formula & symmetry & case & functional & result & experiment \\
\hline
MnB2 & P6/mmm & - & vdW-DF-cx+SOC & DOS within ~0.4 eV of E$_{F}$ 0.283 states/eV per atom; largest single-site spin moment (m$_{max}$) 2.139 Bohr magnetons; maximum on-site orbital magnetic moment (absolute value) 0.007 Bohr magnetons & ordered moment = 2.6 μB (powder, for Mn, neutron diffraction) \\
MgO$_{4}$V$_{2}$ & Cmcm, #63 & FM ordering & r2SCAN & DOS within ~0.4 eV of E$_{F}$ 0.552 states/eV per atom; DOS spin polarization near E$_{F}$ 94.98 %; largest single-site spin moment (m$_{max}$) 1.614 Bohr magnetons & MgO4V2 (tetragonally distorted spinel, I-4m2): ordered moment = 0.47 μB (for V, neutron diffraction) \\
AlGa$_{7}$Te$_{8}$ & P3m1, #156 & same cell size and shape as Ga$_{7}$AlSe$_{8}$ & LDA & DOS within ~0.4 eV of E$_{F}$ 0.060 states/eV per atom & - \\
ZrAuPb & Pnma & - & MS-B86bl & DOS within ~0.4 eV of E$_{F}$ 0.460 states/eV per atom & - \\
As$_{2}$Ba$_{2}$MnO$_{2}$Zn$_{2}$ & I4/mmm, #139 & non-spin-polarized & LDA & DOS within ~0.4 eV of E$_{F}$ 0.585 states/eV per atom & - \\
Pd5Ag2Cu2Sn3 & Imm2 & +1.2% uniaxial strain along [001] & HSE06 & DOS within ~0.4 eV of E$_{F}$ 0.294 states/eV per atom & - \\
AlCoIr & F-43m, #216 & up-up-down magnetic order & r2SCAN & DOS within ~0.4 eV of E$_{F}$ 0.424 states/eV per atom; DOS spin polarization near E$_{F}$ -17.79 %; largest single-site spin moment (m$_{max}$) 2.049 Bohr magnetons; energy relative to the state initialized with parallel spins 27.22 meV per Co atom & - \\
ZnCuAl4O8 & F-43m & at 8 GPa & MS1 & DOS within ~0.4 eV of E$_{F}$ 0.222 states/eV per atom; DOS spin polarization near E$_{F}$ -98.89 %; largest single-site spin moment (m$_{max}$) 0.668 Bohr magnetons & - \\